Calculated properties

## Rh$_7$Zr$_4$Si$_6$ (space group Im$\bar{3}$m)
r²SCAN results
ΔE$_f$: -1.07 eV/atom

## BiGaTeO6 (space group P312)
HSE results
ΔE$_f$: -1.34 eV/atom

## Bi$_2$Ba$_4$O (space group I4mm)
r2SCAN+rVV10 results
ΔE$_f$: -1.73 eV/atom

## Zn$_3$Au$_2$Y (space group P6/mmm)
r²SCAN results
ΔE$_f$: -0.54 eV/atom

## BaCrP2O7 (space group P-1)
r2SCAN+U results
ΔE$_f$: -2.75 eV/atom

## Nb$_2$ZrO$_6$ (space group P4$_2$/mnm), no spin
r2SCAN+rVV10 results
ΔE$_f$: -3.08 eV/atom

## Pt$_3$Mo (space group Pmmn)
r²SCAN results
ΔE$_f$: -0.30 eV/atom

## V$_2$CeO$_5$ (space group Cmcm)
r²SCAN results
ΔE$_f$: -3.02 eV/atom

## Tc$_2$ULa$_2$ (space group C2/c)
r2SCAN+rVV10 results
ΔE$_f$: -0.11 eV/atom

## zinc-blende InP (space group F$\bar{4}$3m)
r2SCAN+rVV10 results
ΔE$_f$: -0.35 eV/atom
measured: formation enthalpy -75 kJ/mol (298 K, thermochemical tables)

## Li2MgGeTe4 (space group I-4)
HSE results
ΔE$_f$: -0.73 eV/atom

## ilmenite BiNaO$_3$ (space group R$\bar{3}$)
HSE06+D3 results
ΔE$_f$: -1.18 eV/atom

## BiGaO3 (space group Pcca)
HSE06+D3 results
ΔE$_f$: -1.60 eV/atom

## NaYSe$_2$O$_6$ (space group R3)
r2SCAN+rVV10 results
ΔE$_f$: -1.87 eV/atom

## WLu$_2$O$_6$ (space group P4$_2$/mnm)
r²SCAN results
ΔE$_f$: -3.21 eV/atom

## SnLaO (space group P4/nmm)
HSE results
ΔE$_f$: -2.27 eV/atom

## Bi$_2$Hg (space group P$\bar{3}$m1)
GGA-PBEsol results
ΔE$_f$: 0.04 eV/atom

## AlAgO$_2$ (space group P6$_3$/mmc)
HSE results
ΔE$_f$: -2.03 eV/atom

## perovskite CrTmO$_3$
r²SCAN results
ΔE$_f$: -3.27 eV/atom

## GaHg$_2$AgS$_4$ (space group I$\bar{4}$2m)
r2SCAN+rVV10 results
ΔE$_f$: -0.41 eV/atom

## ordered Mg$_{2.5}$Zn$_{0.5}$N$_2$ (space group Pmmn)
HSE results
ΔE$_f$: -0.57 eV/atom

## ScZr3 (space group P63/mmc)
r²SCAN results
ΔE$_f$: -0.01 eV/atom

## Ag$_3$P$_{11}$ (space group Cm)
HSE results
ΔE$_f$: -0.08 eV/atom

## Bi$_2$PbBa$_3$O$_9$ (space group C2/m)
r²SCAN results
ΔE$_f$: -1.97 eV/atom